DFT results

At the r2SCAN meta-GGA level, cubic Ag26ZnF27(100) surface (Fm-3m) shows an E_vac − EF of 4.71 eV. According to r2SCAN+rVV10, tetragonal GaAlP2 (P-4m2) has a shear modulus of 54 GPa and a Young's modulus of 135 GPa. At the r2SCAN meta-GGA level, LaCoGe (P4/nmm) shows an enthalpy of formation of -0.60 eV atom⁻¹. According to r2SCAN meta-GGA, NaGeTaO5 (C2/c) has a cell volume per atom of 12.8 Å3/atom. In experiments on it, the volume is 12.88 Å³/atom (295 K, diffraction). At the r2SCAN meta-GGA level, monoclinic BiPd2Te3(001) surface (P21) (slab: large) shows an O adsorption energy (r2SCAN) of 1.69 eV, a r2SCAN Ead(CO) of -0.52 eV and a r2SCAN adsorption energy of O relative to that of CO of 2.211 eV. At the r2SCAN meta-GGA level, La3Pd3Zn8 (Immm) shows a crystal density of 7.82 g/cc, a decomposition energy (negative if stable) of 33 meV atom⁻¹, a cohesive energy of 3.09 eV atom⁻¹ and a density of states at the Fermi energy of 0.56 per eV per atom. At the r2SCAN meta-GGA level, the (010) face of triclinic tetralithium diphosphate (Li4P2O7) (P-1) shows an adsorption energy of H from the exchange-correlation functional chosen for this run of 2.26 eV. At the DD-r2SCANH with spin-orbit coupling level, monoclinic Ag2ZnSiO4 (Pc) shows a calculated band gap of 3.20 eV. According to HSE06 hybrid DFT, Li2HfO3 (Cmmm) has a calculated band gap of 5.71 eV. According to r2SCAN+rVV10, BaCuScS3 (Cmcm) has a magnetic moment per atom of 0.00 μB per atom. At the r2SCAN meta-GGA level, hexagonal LuFe4B(11-22) surface (P6/mmm) shows an E_vac − EF of 3.91 eV. According to r2SCAN+rVV10, rhombohedral MgZr(BO3)2(01-12) surface (R-3) (remark: about 0.7 eV less on a face of like energy) has a χ (semilocal DFT) of 3.41 eV and an ionization potential (semilocal DFT) of 8.25 eV.